{"formula": "beta-cristobalite-type GeO2", "sg": "I-42d", "xc": "HSE06", "computed lowest direct band-gap energy E_dir [eV]": 6.029, "observed": "GeO2 (rutile, P42/mnm): band gap = 4.6 eV (single crystal, spectroscopic ellipsometry)"}
{"formula": "orthorhombic Nb3Ru6InGa2", "sg": "Immm", "xc": "PET-OMAD-S (machine-learned potential)", "bulk modulus [GPa]": 227}
{"formula": "Zn6Te5O", "sg": "Pm", "xc": "HSE06", "computed electronic band gap [eV]": 0.4}
{"formula": "monoclinic ZnGa2Se2S2", "sg": "C2", "xc": "HSE06", "average distance between Se and its 3 nearest neighbours [Å]": 2.438, "average distance between S and its 3 nearest neighbours [Å]": 2.320}
{"formula": "monoclinic InGaSTe", "sg": "Pm", "case": "+1% isotropic strain within the (001) plane", "xc": "PBEsol", "lowest ω_opt(Γ) (< 0 if imaginary) [cm-1]": 39.14}
{"formula": "trigonal LaZrCo2Si2", "sg": "P-3m1", "xc": "r2SCAN", "atomic volume [Å3/atom]": 18}
{"formula": "CaPdF6", "sg": "Fm-3m", "case": "+3% biaxial strain in the (111) plane, other dimensions held", "xc": "LC-ωPBE", "computed lowest direct band-gap energy E_dir [eV]": 10.06}
{"formula": "wurtzite CdS", "xc": "r2SCAN", "atomic volume [Å3/atom]": 25, "observed": "volume = 25.12 Å³/atom (diffraction)"}